- Sr2SbF [P4/mmm], substitutional O on the F site, x_O = 12.5%: DFT-PBEsol unit-cell edge length a 5.141 angstrom, c-axis length 4.304 angstrom, average bond length at the dopant site (4 nearest neighbors) 2.408 angstrom, ΔV/V (per-atom volumes) -0.336 %
- silicon(IV) oxide (SiO2) [C2221]: DFT (LDA) unit-cell edge length a 4.912 angstrom, b lattice parameter 8.848 angstrom, c-axis length 8.141 angstrom, ρ 2.256 g/cm3, average nearest-neighbor distance ⟨d_NN⟩ 1.607 angstrom, separation of the closest pair of atoms 1.602 angstrom; vs observed: a = 5.034, b = 8.755, c = 8.212 Å (diffraction, on the paper's own axes), density 2.26 g/cm³ (α-tridymite)
- KNbSe2 (potassium niobium selenide) [P63/mmc], substitutional As on the Se site, -2% biaxial strain in the (0001) plane, 1/16 doping: DFT-PBE unit-cell edge length a 3.553 angstrom, c-axis length 16.54 angstrom, average bond length at the dopant site (3 nearest neighbors) 2.622 angstrom, ΔV/V (per-atom volumes) 0.209 %
- InAl3O6 (indium aluminum oxide) [R3], substitutional Ce on the Al site (site 3 of 3), substituted fraction x = 1/12: DFT-PBEsol unit-cell edge length a 5.077 angstrom, c-axis length 13.51 angstrom, average bond length at the dopant site (6 nearest neighbors) 2.249 angstrom, ΔV/V (per-atom volumes) 6.039 %